Computed values

According to r²SCAN, ScGa2N3 in Amm2, orthorhombic has a reciprocal of the direction-averaged inverse hole effective mass of 0.316 m_0.
According to r2SCAN+D3(BJ), NbOBrI2 in C2/m, monoclinic (ε_biax = +1% in the (010) plane) has a reciprocal of the direction-averaged inverse hole effective mass of 1.090 m_0, an elastic strain energy of 0.408 meV/atom and an average in-plane stress (σxx + σyy)/2 (tensile > 0) of 0.308 GPa.
According to r2SCAN+D3(BJ), ScPS4 in P-1 (-0.75% biaxial strain in the (001) plane) has a reciprocal of the direction-averaged inverse hole effective mass of 1.231 m_0, an elastic strain energy of 0.738 meV/atom and an average in-plane stress (σxx + σyy)/2 (tensile > 0) of -0.647 GPa.
At the mBJ level, A-type Y2O3 in P-3m1 (-3.6% uniaxial strain along [1-100]) shows a reciprocal of the direction-averaged inverse hole effective mass of 1.196 m_0.
According to LDA, Zr3Pt4P4 in I-42m has a reciprocal of the direction-averaged inverse hole effective mass of 0.276 m_0.
According to LDA, Ca2Sn4Se3S3 in P2/m, monoclinic (remark: doubtful: the gap is so narrow that the bands may be inverted) has a reciprocal of the direction-averaged inverse hole effective mass of 0.146 m_0.
According to LDA (VWN), wurtzite ZnTe (+2% uniaxial strain parallel to [11-20]) has a reciprocal of the direction-averaged inverse hole effective mass of 0.185 m_0. In experiments on unstrained ZnTe (zincblende, F-43m), the hole mass is 0.65 m_e (300 K).
At the LDA level, C7H8S in P21, monoclinic shows a reciprocal of the direction-averaged inverse hole effective mass of 5.056 m_0.
At the MS1 level, Ga3Al2P4As in R3m, rhombohedral (ε_biax = +0.5% in the (0001) plane) shows a reciprocal of the direction-averaged inverse hole effective mass of 0.259 m_0, an elastic strain energy of 0.625 meV/atom and an average in-plane stress (σxx + σyy)/2 (tensile > 0) of 0.970 GPa.
According to LDA, Li2CdSiS2Se2 in Pc has a reciprocal of the direction-averaged inverse hole effective mass of 0.932 m_0.
According to LDA, BiAlB2O6 in C2, monoclinic (remark: doubtful) has a reciprocal of the direction-averaged inverse hole effective mass of 1.922 m_0.
According to LDA, 3R-MoSe2 has a reciprocal of the direction-averaged inverse hole effective mass of 1.019 m_0. In the lab, MoSe2 (P63/mmc) shows a hole mass of 0.6 m_e (monolayer, 80 K, micro-ARPES).